Calculations on rhombohedral magnesium silicon nitride (MgSiN2) [R-3m, No. 166] with PBE+D3(BJ) yield a V/N of 8.4 Å^3/atom.
Calculations on tetragonal Ga2Al2AsSb3 [P-4m2, No. 115] with PBE yield a V/N of 28.7 Å^3/atom.
With PET-MAD-S 1.6 (machine-learned potential), we obtain for tetragonal ordered PbS0.5Se0.5 [P4/mmm, No. 123] (-2.4% (001) biaxial strain) a V/N of 27.0 Å^3/atom.
With LDA, we obtain for cubic mercury(II) phosphide (Hg3P2) [Pn-3m, No. 224] a V/N of 23.6 Å^3/atom.
Calculations on wurtzite BeTe [P63mc] (+0.75% uniaxial strain along [11-20]) with SCAN yield a V/N of 22.6 Å^3/atom.
Calculations on orthorhombic tantalum pentoxide (Ta2O5) [Pmm2, No. 25] with PBE yield a V/N of 12.7 Å^3/atom. Experiment gives Ta2O5 (Pmmm) a volume of 12.73 Å³/atom (diffraction).
With PET-OMAD-S (machine-learned potential), we obtain for Al4Sb3As [P-43m] a V/N of 27.5 Å^3/atom.
With PBE+U, we obtain for orthorhombic samarium manganite a V/N of 12.2 Å^3/atom. Experimentally, it has a volume of 11.66 Å³/atom (296 K, diffraction).
Calculations on monoclinic AuZnP3 [C2/m, No. 12] (under uniaxial strain of -1.5% in the [100] direction) with PBEsol yield a V/N of 17.8 Å^3/atom.
With vdW-DF2, we obtain for rhombohedral ordered CdS0.6Se0.4 [R3m, No. 160] (at 4 GPa) a V/N of 27.1 Å^3/atom.
Calculations on monoclinic ordered Ge0.625Si0.375 [Cm, No. 8] (under uniaxial strain of +3% in the [100] direction) with PET-MAD-S 1.6 (machine-learned potential) yield a V/N of 22.1 Å^3/atom.
With PET-MAD-S 1.6 (machine-learned potential), we obtain for hexagonal ordered Ge0.5Sn0.5O2 [P63mc, No. 186] a V/N of 24.3 Å^3/atom.
With GFN1-xTB (tight binding), we obtain for hexagonal niobium diselenide (NbSe2) [P63/mmc, No. 194] (at 3 GPa) a V/N of 16.8 Å^3/atom. When NbSe2 (P63/mmc) at ambient pressure is measured, the volume is 21.44 Å³/atom (diffraction).
With PBE, we obtain for rock-salt scandium nitride [Fm-3m, No. 225] (under uniaxial strain of -2.4% in the [110] direction) a V/N of 11.4 Å^3/atom. In the lab, unstrained ScN (Fm-3m) shows a volume of 11.39 Å³/atom (diffraction).
Calculations on NbS2 [R-3m] with GFN1-xTB (tight binding) yield a V/N of 16.0 Å^3/atom.
With PBEsol, we obtain for LiAg3H4F8 [R-3m] (at 3 GPa) a V/N of 11.6 Å^3/atom.
Calculations on tetragonal Ag4VO4 [I-4, No. 82] with PET-OMat-S (machine-learned potential) yield a V/N of 15.4 Å^3/atom.
With vdW-DF-cx, we obtain for cubic MgLu [Pm-3m, No. 221] a V/N of 25.1 Å^3/atom. In experiments on it, the volume is 25.89 Å³/atom (diffraction).
Calculations on hcp palladium (+2% (10-10) biaxial strain) with EAM (force field) yield a V/N of 15.1 Å^3/atom. In experiments on unstrained Pd (Fm-3m), the volume is 14.71 Å³/atom (diffraction).
With PBE, we obtain for B2 MnNi [Pm-3m] (+1.2% biaxial strain in the (110) plane) (remark: not the ground state) a V/N of 12.3 Å^3/atom. As measured, unstrained MnNi (Pm-3m) has a volume of 13.23 Å³/atom (diffraction).
With PET-OMat-S (machine-learned potential), we obtain for InAlN2 [Cm] a V/N of 13.2 Å^3/atom.
Calculations on monoclinic CGeSi10 [Cm, No. 8] with PBEsol yield a V/N of 18.4 Å^3/atom.
Calculations on cubic Tb3Co6Ge2 [Im-3m, No. 229] with PBE yield a V/N of 15.6 Å^3/atom.
Calculations on orthorhombic PdPt [Imm2, No. 44] with EAM (force field) yield a V/N of 14.8 Å^3/atom.
With LDA, we obtain for orthorhombic Na2NiO2 [Immm, No. 71] a V/N of 11.6 Å^3/atom. Experimentally, Na2NiO2 (Cmc21) has a volume of 11.84 Å³/atom (diffraction).
Calculations on alpha-quartz silica [P3121, No. 152] (-1% (0001) biaxial strain) with PET-OMat-S (machine-learned potential) yield a V/N of 13.1 Å^3/atom. Experiment gives unstrained SiO2 (P3221) a volume of 12.57 Å³/atom (diffraction).
Calculations on Ga3B3N4P2 [P-6m2] with rev-vdW-DF2 yield a V/N of 15.3 Å^3/atom.
Calculations on orthorhombic Ni2GeO4F2 [Pnma, No. 62] with CHGNet 0.3.0 (machine-learned potential) yield a V/N of 11.1 Å^3/atom.
Calculations on RbAlSiO4 [P63] with PBE yield a V/N of 15.7 Å^3/atom.
Calculations on hexagonal NbWS4 [P-6m2, No. 187] with GFN1-xTB (tight binding) yield a V/N of 16.8 Å^3/atom.
With PET-OMat-S (machine-learned potential), we obtain for rhombohedral In3Ga3WO12 [R3, No. 146] (-1% (0001) biaxial strain) a V/N of 11.7 Å^3/atom.
Calculations on monoclinic InGa2AlO6 [Cm, No. 8] with PBE yield a V/N of 11.7 Å^3/atom.